RbCrVCl6, (11-20) thin film, ca. 9 Å thick, outermost chlorine exchanged for iodine | HSE12s | total magnetic moment per atom 0.67 μB per atom
Ta4RhCo in #124, (101)-oriented surface, 3.9 Å thick | hybrid DFT (HSE06) | work function 4.01 eV
Y2RhPt5 in #55, V_Pt[0] (site 1 of 3), 32 atoms per supercell | hybrid DFT (HSE06) | N(E) within ~0.4 eV of E_F 0.589 states/eV per atom
In3Ga2P5 in #8, Cd_In (site 1 of 3), on 1 of 9 sublattice sites | PBEsol+D3(BJ) (remark: doubtful: it includes the strain energy of another functional's geometry) | ΔE_sub 1.02 eV
Ta3AgAu in I4mm | SevenNet-l3i5 (machine-learned potential) | arithmetic mean of the Voigt and Reuss shear moduli 35.63 GPa | polycrystalline Young's modulus (Hill) 99.45 GPa | mixing enthalpy with respect to I4/mmm Ta3Ag2 and I4/mmm Ta3Au2 2.689 meV/atom | Hill-averaged Poisson ratio 0.396 | polycrystalline P-wave velocity 3.660 km s⁻¹ | isotropic aggregate V_S 1.521 km s⁻¹
CoP2O7 in C2 | PBEsol+U | largest local spin magnetic moment μ_spin 3.351 Bohr magnetons
Hf3TaNi2 in #42, (110)-oriented surface, 6.6 Å thick | r2SCAN+rVV10 (remark: doubtful: it includes the strain energy of another functional's geometry) | surface energy σ 2.59 J/m^2
CoAl3 in #194, (0001)-oriented surface, 3.7 Å thick | DFT (LDA) | work function 3.77 eV
Ru4IrNi2 in #156, Mn_Ni (site 4 of 4), 25% Mn doping | DFT (PBEsol) | N(E) within ~0.4 eV of E_F 1.026 states/eV per atom
Al5GaN2As4 in Cm | DFT (PBEsol) | calculated bandgap energy 0.00 eV
PdSnF6 in #163, Bi_Pd, on 1 of 6 sublattice sites | DFT (r2SCAN) | lattice constant a 5.204 Å | unit-cell edge length c 9.945 Å | ⟨d⟩ from the doped site to its 6 NNs 2.272 Å | atomic volume change ΔΩ/Ω_0 4.839 %
BaAlSnH in #156, (11-20)-oriented surface, 4.6 Å thick | PET-OMat-S (machine-learned potential) | surface energy σ 0.66 J/m^2
HgC4N2H4Br2 in #12, (100)-oriented surface, 6.0 Å thick | DFT (PBEsol) | CBM depth below vacuum 4.00 eV
NaLaTl2I6 in #146, Cd_Na, on 1 of 4 sublattice sites | DFT (r2SCAN) | lattice constant a 8.540 Å | unit-cell edge length c 21.77 Å | ⟨d⟩ from the doped site to its 6 NNs 3.224 Å | atomic volume change ΔΩ/Ω_0 0.076 %
HfNiGe in #62 | DFT (r2SCAN) | ΔE_f -0.78 eV per atom
TaMo15 in Pm-3m | DFT (LDA) | N(E) within ~0.4 eV of E_F 0.622 states/eV per atom
Y3NiAlS7 in #173, As_S (site 3 of 3), on 1 of 14 sublattice sites | PET-OMat-S (machine-learned potential) | ΔE_sub 1.66 eV
Pt2CuAl6 in Immm, neutral Pt-on-Cu antisite, 36-atom cell | EV93 | N(E) within ~0.4 eV of E_F 0.392 states/eV per atom
Ag2CdGeS4 in I-42m, (100) surface, 13.9 Å film | r2SCAN+rVV10 | calculated minimum direct band gap 1.202 eV; vs lab value: bulk Ag2CdGeS4 (Pna21): band gap 2.32 eV (UV/vis/NIR diffuse reflectance)
pyrite-type SiN2, (110)-oriented surface, 6.3 Å thick | hybrid DFT (HSE06) | ionization potential 6.35 eV
Cu2CoRhAl7 in #5 | DFT (PBEsol) | N(E) within ~0.4 eV of E_F 0.315 states/eV per atom | mixing enthalpy with respect to C2/m Cu2Co2Al7 and C2/m Cu2Rh2Al7 4.920 meV/atom
La2RuFeSi4 in #38, (010)-oriented surface, 4.2 Å thick | DFT (r2SCAN) | N(E) within ~0.2 eV of E_F 0.604 states/eV per atom
VW3Cr4 in #123, Fe_V, on 1 of 4 sublattice sites | SOGGA11 (remark: doubtful: it includes the strain energy of another functional's geometry) | ΔE_sub 0.63 eV
Zn2SiO4-V in Imma, Co substituting for Zn (site 2 of 3), 1 in 8 | optB88-vdW | ΔE_sub 1.96 eV